Benchmark for ThCr2Si2-type SrRh2As2

Lattice constant a: calculated: DFT (r2SCAN) 4.041 Å | measured: 4.112 Å (single crystal, single-crystal X-ray diffraction)
Lattice constant c: calculated: DFT (r2SCAN) 12.19 Å | measured: 11.431 Å (single crystal, single-crystal X-ray diffraction)